Calculated properties

According to DFT-PBEsol, CdMg$_{7}$ (P$\bar{6}$m2, No. 187) has a calculated density of 2.678 g/cm3, a mean distance to the closest neighbouring atom of 3.128 Å, a cell parameter a of 6.295 Å, a c-axis lattice parameter of 5.105 Å and an average nearest-neighbor distance at the 12-coordinate Cd site of 3.137 Å.
According to rev-vdW-DF2, ScGe$_{2}$SbTe$_{5}$ (P3m1, No. 156) has a calculated density of 6.011 g/cm3, a mean distance to the closest neighbouring atom of 2.932 Å, a cell parameter a of 4.215 Å, a c-axis lattice parameter of 17.06 Å and an average nearest-neighbor distance at the 6-coordinate Sc site of 2.951 Å.
At the DFT-PBEsol level, TaNb$_{2}$P$_{3}$ (P$\bar{3}$m1, No. 164) shows a calculated density of 8.049 g/cm3, a mean distance to the closest neighbouring atom of 2.507 Å, a cell parameter a of 3.556 Å, a c-axis lattice parameter of 8.661 Å and an average nearest-neighbor distance at the 6-coordinate P site of 2.510 Å.
At the DFT-PBEsol level, SnSe2 (Fd-3m) shows a calculated density of 5.819 g/cm3, a mean distance to the closest neighbouring atom of 2.711 Å, a cell parameter a of 10.81 Å and an average nearest-neighbor distance at the 3-coordinate Se site of 2.711 Å. When SnSe2 (trigonal, P-3m1) is measured, the density is 6.01 g/cm³.
At the DFT-PBEsol level, CaZrPd$_{6}$B (P4mm, No. 99) shows a calculated density of 9.337 g/cm3, a mean distance to the closest neighbouring atom of 2.468 Å, a cell parameter a of 3.990 Å, a c-axis lattice parameter of 8.722 Å and a mean distance between the Pd site and its first-shell neighbors of 2.748 Å.
According to DFT-PBEsol, In2PSb (R3m) has a calculated density of 5.319 g/cm3, a mean distance to the closest neighbouring atom of 2.619 Å, a cell parameter a of 4.378 Å, a c-axis lattice parameter of 21.57 Å and an average nearest-neighbor distance at the 4-coordinate Sb site of 2.769 Å.
At the DFT-PBE level, Mn2HgSi (P4/mmm) shows a calculated density of 9.864 g/cm3, a mean distance to the closest neighbouring atom of 2.556 Å, a cell parameter a of 2.796 Å, a c-axis lattice parameter of 7.291 Å and an average nearest-neighbor distance at the 10-coordinate Si site of 2.540 Å.
According to DFT-PBEsol, SbNbO$_{4}$ (P$\bar{4}$m2, No. 115) has a calculated density of 6.786 g/cm3, a mean distance to the closest neighbouring atom of 2.111 Å, a cell parameter a of 3.558 Å, a c-axis lattice parameter of 5.387 Å and an average nearest-neighbor distance at the 4-coordinate Sb site of 2.191 Å. In experiments on SbNbO4 (stibiocolumbite, Pna21), the density is 5.68 g/cm³.
According to DFT-r2SCAN, Sc$_{2}$Ti$_{2}$O$_{7}$ (Fd$\bar{3}$m, No. 227) has a calculated density of 4.177 g/cm3, a mean distance to the closest neighbouring atom of 1.987 Å, a cell parameter a of 9.818 Å and an average nearest-neighbor distance at the 8-coordinate Sc site of 2.301 Å.
At the DFT-PBEsol level, MgSc$_{4}$P$_{4}$O (P$\bar{4}$3m, No. 215) shows a calculated density of 3.080 g/cm3, a mean distance to the closest neighbouring atom of 2.198 Å, a cell parameter a of 5.703 Å and a mean distance between the Sc site and its first-shell neighbors of 2.046 Å.
According to DFT-PBEsol, Sn$_{2}$GePb$_{5}$ (P3m1, No. 156) has a calculated density of 7.530 g/cm3, a mean distance to the closest neighbouring atom of 2.848 Å, a cell parameter a of 4.707 Å, a c-axis lattice parameter of 30.95 Å and an average nearest-neighbor distance at the 4-coordinate Pb site of 2.910 Å.
According to DFT-PBE, Ba$_{4}$HfSn$_{3}$O$_{12}$ (Im$\bar{3}$m, No. 229) has a calculated density of 7.202 g/cm3, a mean distance to the closest neighbouring atom of 2.267 Å, a cell parameter a of 8.379 Å and an average nearest-neighbor distance at the 6-coordinate Hf site of 2.090 Å.
According to DFT-PBE, Ta2NbSbO10 (Pm) has a calculated density of 6.171 g/cm3, a mean distance to the closest neighbouring atom of 1.920 Å, a cell parameter a of 3.893 Å, a lattice parameter b of 3.877 Å, a c-axis lattice parameter of 13.13 Å and an angle β between the conventional lattice vectors a and c of 90.04 °.
According to DFT-PBE, barium yttrium niobate (P4/mmm, No. 123) (P4/mmm order with 33% unlike pairs) has a calculated density of 5.878 g/cm3 and a mean distance to the closest neighbouring atom of 2.233 Å. Experimentally, Ba2YNbO6 (Fm-3m) has a density of 6.11 g/cm³.
According to DFT-PBE, Ge2STe (P4/mmm) has a calculated density of 5.288 g/cm3, a mean distance to the closest neighbouring atom of 2.882 Å, a cell parameter a of 4.075 Å, a c-axis lattice parameter of 5.765 Å and an average nearest-neighbor distance at the 6-coordinate Ge site of 2.882 Å.
According to DFT-PBE, Ba2ScNbO6 (P4/mmm) has a calculated density of 5.858 g/cm3, a mean distance to the closest neighbouring atom of 2.190 Å, a cell parameter a of 4.146 Å, a c-axis lattice parameter of 8.386 Å and an average nearest-neighbor distance at the 4-coordinate Ba site of 2.838 Å.
According to DFT-PBE, SrNi$_{2}$As$_{2}$ (I4/mmm, No. 139) has a calculated density of 6.459 g/cm3, a mean distance to the closest neighbouring atom of 2.564 Å and a cell parameter a of 4.174 Å. Experiment gives it a = 4.148, c = 10.231 Å (ThCr2Si2-type collapsed tetragonal, single crystal, 300 K, single-crystal XRD).
At the DFT-PBEsol level, tetragonal GaInAl2N4 (P4/mmm) shows a calculated density of 6.202 g/cm3, a mean distance to the closest neighbouring atom of 2.039 Å, a cell parameter a of 3.040 Å, a c-axis lattice parameter of 8.532 Å and an average nearest-neighbor distance at the 6-coordinate Ga site of 2.101 Å.
At the DFT-PBE level, InAl$_{3}$N$_{2}$P$_{2}$ (Pm, No. 6) shows a calculated density of 3.648 g/cm3, a mean distance to the closest neighbouring atom of 2.085 Å, a cell parameter a of 5.926 Å, a lattice parameter b of 3.520 Å, a c-axis lattice parameter of 6.241 Å and an angle β between the conventional lattice vectors a and c of 92.39 °.
At the PBE+D3(BJ) level, indium(II) selenide (F$\bar{4}$3m, No. 216) shows a calculated density of 4.679 g/cm3, a mean distance to the closest neighbouring atom of 2.816 Å, a cell parameter a of 6.504 Å and a minimum distance from In to any other atom of 2.816 Å. Measurements on InSe (phase not stated) find a density of 5.55 g/cm³.
According to DFT-PBEsol, SbTiO3 (P4mm) has a calculated density of 5.643 g/cm3, a mean distance to the closest neighbouring atom of 1.962 Å, a cell parameter a of 3.789 Å, a c-axis lattice parameter of 4.460 Å and an average nearest-neighbor distance at the 6-coordinate Ti site of 2.091 Å.
According to DFT-PBEsol, GaAlN$_{2}$ (Cm, No. 8) (Cm order with 56% unlike pairs) has a calculated density of 4.745 g/cm3, a mean distance to the closest neighbouring atom of 1.905 Å, a cell parameter a of 11.55 Å, a lattice parameter b of 3.147 Å, a c-axis lattice parameter of 7.457 Å and an angle β between the conventional lattice vectors a and c of 105.0 °.
At the PBE+D3(BJ) level, NbMoS$_{4}$ (P2/m, No. 10) shows a calculated density of 4.894 g/cm3, a mean distance to the closest neighbouring atom of 2.431 Å, a cell parameter a of 5.588 Å, a lattice parameter b of 3.231 Å, a c-axis lattice parameter of 6.254 Å and an angle β between the conventional lattice vectors a and c of 107.6 °.
According to DFT-PBEsol, VWC$_{2}$ (P$\bar{6}$m2, No. 187) has a calculated density of 9.604 g/cm3, a mean distance to the closest neighbouring atom of 2.034 Å, a cell parameter a of 3.524 Å, a c-axis lattice parameter of 4.161 Å and an average nearest-neighbor distance at the 4-coordinate V site of 2.046 Å.
At the DFT-PBEsol level, orthorhombic InGaAl2NAs3 (Amm2) shows a calculated density of 4.856 g/cm3, a mean distance to the closest neighbouring atom of 2.246 Å, a cell parameter a of 3.903 Å, a lattice parameter b of 7.913 Å, a c-axis lattice parameter of 10.57 Å and an average nearest-neighbor distance at the 4-coordinate N site of 2.098 Å.
According to DFT-PBE, YScInN$_{3}$ (Cmmm, No. 65) has a calculated density of 6.083 g/cm3, a mean distance to the closest neighbouring atom of 2.273 Å, a cell parameter a of 4.747 Å, a lattice parameter b of 14.01 Å and a c-axis lattice parameter of 4.771 Å.
At the PBE+D3(BJ) level, LiSbNF (R3m, No. 160) shows a calculated density of 4.714 g/cm3, a mean distance to the closest neighbouring atom of 2.015 Å, a cell parameter a of 3.200 Å, a c-axis lattice parameter of 19.27 Å and an average nearest-neighbor distance at the 3-coordinate Sb site of 2.141 Å.
According to DFT-PBEsol, D022 VNi3 (I4/mmm) has a calculated density of 8.758 g/cm3, a mean distance to the closest neighbouring atom of 2.461 Å, a cell parameter a of 3.480 Å, a c-axis lattice parameter of 7.110 Å and an average nearest-neighbor distance at the 12-coordinate V site of 2.478 Å. As measured, it has a = 3.543, c = 7.221 Å.
At the rev-vdW-DF2 level, WSn$_{3}$S$_{7}$Se (P3m1, No. 156) shows a calculated density of 5.251 g/cm3, a mean distance to the closest neighbouring atom of 2.559 Å, a cell parameter a of 3.601 Å, a c-axis lattice parameter of 23.75 Å and an average nearest-neighbor distance at the 6-coordinate W site of 2.490 Å.
According to rev-vdW-DF2, indium tribromide (R$\bar{3}$, No. 148) has a calculated density of 4.719 g/cm3, a mean distance to the closest neighbouring atom of 2.714 Å, a cell parameter a of 6.762 Å, a c-axis lattice parameter of 18.90 Å and an average nearest-neighbor distance at the 6-coordinate In site of 2.714 Å. Measurements on InBr3 (C2/m) find a density of 4.74 g/cm³ (298 K).
According to DFT-PBE, KNbH$_{3}$ (Pm$\bar{3}$m, No. 221) has a calculated density of 3.558 g/cm3, a mean distance to the closest neighbouring atom of 2.154 Å, a cell parameter a of 3.979 Å and an average nearest-neighbor distance at the 6-coordinate Nb site of 1.990 Å.
At the DFT-PBE level, ahrensite (iron(II) orthosilicate) (+1.5% biaxial strain in the (001) plane) shows a calculated density of 4.740 g/cm3, a mean distance to the closest neighbouring atom of 1.794 Å, a shortest Si–X distance (X in the first shell) of 1.668 Å, a longest Si–X distance (X = first-shell neighbor) of 1.668 Å and a perpendicular strain ε$_{⊥}$ along the (001) normal of -1.382 %. Experiment gives unstrained Fe2SiO4 (γ (spinel), Fd-3m) a density of 4.849 g/cm³ (296 K, X-ray diffraction).